2H-ScCuO2 [P6_3/mmc], under uniaxial strain of -1% in the [1-100] direction; r²SCAN; strain averaged over the two transverse directions: 0.221 %
LiCaAs [P6_3/mmc]; PBEsol; effective mass of electrons: 0.45 mₑ
15R-ZnS [R3m], under uniaxial strain of +2.4% in the [11-20] direction; r²SCAN; low-frequency dielectric constant: 8.6 [measured: unstrained ZnS (β, F-43m): static permittivity = 8.3]
MgAg2SiS4 [I-4]; LDA; average volume per atom: 20.4 A^3/atom
Hf2SnS3Se3 [P3m1]; vdW-DF3-opt2; calculated minimum direct band gap: 1.043 eV
Al2ScSn [P4/mmm]; PBEsol; lowest q = 0 optical phonon frequency ν_opt (minus sign if imaginary): 132.8 1/cm; phonon contribution to the basal-plane electrical resistivity at 300 K: 13.10 μΩ-cm; phonon-limited resistivity along the c axis at 300 K: 11.24 μΩ-cm; electron-phonon coupling constant λ: 0.501; electron mean free path at 300 K: 8.303 nm
In4TeSe2S [Cm], -4.5% biaxial strain in the (100) plane, other dimensions held; HSE06+D3(BJ) (remark: without LO-TO splitting); highest Γ-point phonon frequency: 311 1/cm
Cd3Hg3Se2Te4 [Cm], under uniaxial strain of +2.4% in the [010] direction; r²SCAN; longest Se–neighbour distance in the first coordination sphere: 2.719 Å; strain averaged over the two transverse directions: -0.855 %
Cu3Sn4 [C2/m], +2.25% shear strain between [100] and [010]; r2SCAN+D3(BJ)-ATM; calculated E_gap: 0.00 eV
AuInGe2O6 [R3]; SCAN+rVV10 (remark: doubtful: it includes the strain energy of another functional's geometry); heat of formation: -1.28 eV atom⁻¹
NaNCO [R-3]; PBEsol; average volume per atom: 18.1 A^3/atom
baddeleyite-type HfO2; RS-DDH; calculated E_gap: 6.12 eV [measured: band gap = 5.8 eV (monoclinic)]
YInO3 [Pnma]; LDA; calculated E_gap: 2.65 eV [measured: YInO3 (P63cm): band gap = 3.8 eV (powder, diffuse reflectance edge)]
ordered ZnS0.4Te0.6 [Imm2]; r²SCAN; reciprocal of the direction-averaged inverse hole effective mass: 0.373 mₑ; highest zone-center phonon frequency of the computed cell: 299.1 1/cm
TiSiO4 [Pnc2]; PBEsol (remark: without LO-TO splitting); highest Γ-point phonon frequency: 853 1/cm
In4AlN2As3 [R3m]; r2SCAN+SOC; average volume per atom: 21.7 A^3/atom
MgGaAlSe2STe [P1]; PBEsol+D3; average volume per atom: 25.2 A^3/atom
C5H3ClN2O2 [P1], under 2 GPa pressure; rVV10; lowest q = 0 optical phonon frequency ν_opt (minus sign if imaginary): 74.14 1/cm
ordered CaSe0.5Te0.5 [R3m]; r²SCAN; density ρ: 3.012 g/cm^3; average nearest-neighbor distance: 2.898 Å; cell length a: 4.797 Å; c-axis lattice parameter: 23.80 Å; average nearest-neighbor distance at the 4-coordinate Ca site: 2.954 Å
HfTiSnO6 [P312]; HSE06; calculated E_gap: 3.70 eV
MgIr2Sn2 [P-3m1], -0.75% (11-20) biaxial strain; LDA (VWN); DOS within ~0.2 eV of EF: 0.413 states/eV per atom
K2AlF5 [P4/mmm]; optB88-vdW; calculated E_gap: 6.34 eV
ScRhPdCd [F-43m]; HISS; DOS within ~0.2 eV of EF: 0.435 states/eV per atom; average electron speed at the Fermi level: 4.745 10⁵ m/s
LaLuNiCu [Amm2]; v2-sregTM; calculated E_gap: 0.00 eV
ZrTiCu [Imma]; PBEsol; lowest q = 0 optical phonon frequency ν_opt (minus sign if imaginary): -79.74 1/cm
Cs2AgTaSe4 [Fddd], under uniaxial strain of +2% in the [010] direction; HSE06; calculated minimum direct band gap: 3.083 eV
Ca2La4Sn2PN [I4/mmm]; r²SCAN; density ρ: 5.220 g/cm^3; average nearest-neighbor distance: 2.754 Å; cell length a: 7.555 Å; c-axis lattice parameter: 10.23 Å; average nearest-neighbor distance at the 6-coordinate P site: 2.764 Å
AgAuAl2Se4 [I-4], same cell size and shape as AgAuGa2Se4; HISS; calculated minimum direct band gap: 2.165 eV
ordered ZrNbSn0.5Ge0.5 [Cmcm]; PET-OMat-S (machine-learned potential); Voigt–Reuss–Hill shear modulus: 51.64 GPa; isotropic Young's modulus in the Voigt–Reuss–Hill (VRH) scheme: 136.9 GPa; highest zone-center phonon frequency of the computed cell: 260.3 1/cm; isotropic Poisson ratio (VRH): 0.326; longitudinal acoustic velocity (polycrystalline average): 5.101 km/s; polycrystalline transverse sound velocity: 2.595 km/s
Cd3Se2Te [P3m1], under biaxial strain of +3% in the (0001) plane, other dimensions fixed; PBEsol (remark: doubtful: the gap is so narrow that the bands may be crossed or inverted); calculated E_gap: 0.08 eV
L10 TaIr, under uniaxial strain of +0.5% in the [100] direction; LDA; average volume per atom: 15.3 A^3/atom [measured: unstrained TaIr (Pmma): volume = 15.47 Å³/atom (diffraction)]
RbMgZnBO3Br2 [R3]; vdW-DF-cx; average volume per atom: 24.0 A^3/atom